- perovskite NdGaO$_{3}$: RPBE (remark: without LO-TO splitting) highest optical phonon frequency at Γ 607 cm⁻¹
- barite (BaSO$_{4}$): rVV10 volume per atom 14.6 A^3/atom; vs measured: volume 14.45 Å³/atom (diffraction)
- marcasite-type RuP2 (space group Pnnm): DFT (PBE) lattice constant a 5.141 angstrom, unit-cell edge length b 5.921 angstrom, c lattice constant 2.900 angstrom; vs measured: a = 5.117, b = 5.891, c = 2.871 Å (diffraction, on the paper's own axes)
- Bi2O2Se (space group I4/mmm): BEEF-vdW E$_{f}$ -0.97 eV atom⁻¹; vs measured: formation enthalpy -438 kJ/mol, or -0.907 eV per atom (give or take 0.035, at 298 K, from decomposition pressures)
- delta-Y$_{2}$S$_{3}$ (space group P2$_{1}$/m): vdW-DF-cx calculated band gap 1.40 eV; vs measured: band gap 2.58 eV (monoclinic)
- ScAlO3 perovskite (space group Pnma): PBE0 elastic stiffness constant C$_{33}$ 418 GPa, elastic stiffness constant C$_{44}$ 125 GPa, elastic stiffness constant C$_{66}$ 168 GPa
- AgAsSe$_{2}$ (space group R-3m): rVV10 lattice constant a 3.974 angstrom, c lattice constant 19.825 angstrom; vs measured: a = 3.915, c = 20.376 Å (diffraction)
- Cs$_{2}$HgSn$_{3}$Se$_{8}$ (space group P2$_{1}$2$_{1}$2$_{1}$): BLYP (remark: it relaxed far from the starting structure) volume per atom 44.2 A^3/atom; vs measured: volume 33.20 Å³/atom (293 K, diffraction)